First-principles data

Within HSE, AcBiOS2 (P4/nmm) is found to have a calculated smallest direct gap of 1.30 eV.

Within r2SCAN+U, AlFeCu2O5 (Pna21, no. 33) is found to have a calculated smallest direct gap of 1.24 eV.

ordered YRhHg1.5Zn2.5 (Pm, no. 6) was studied in r²SCAN, where its shear modulus μ equals 46 GPa.

Within r²SCAN, Fe3Ga (Pm-3n) is found to have a max. atomic moment of 2.70 Bohr magnetons, a magnetization of 1.79 T, a spin polarization ratio at the Fermi energy (absolute value) of 29 % and an energy change from FM to the most stable non-FM ordering of 166 meV per magnetic atom. Measurements on Fe3Ga (Fm-3m) find an ordered moment of 2.5 μB (for Fe).

CuBa2Se3 (P4/mmm, no. 123) was studied in r²SCAN, where its total magnetic moment per atom equals 0.00 Bohr magnetons per atom.

Al2Pt5Y (I4/mmm, no. 139) was studied in r²SCAN, where its bulk modulus B0 equals 190 GPa.

TiNi2BaO6 (Cmc21, no. 36) was studied in r2SCAN+U, where its total magnetic moment per atom equals 0.00 Bohr magnetons per atom.

Mo2HfO6 (P21/c, no. 14) was studied in r²SCAN, where its ρ equals 7.56 g/cm^3, its ΔE vs. competing phases equals 17 meV per atom, its atomisation energy per atom equals 6.51 eV/atom and its Fermi-level density of states equals 0.11 per eV per atom.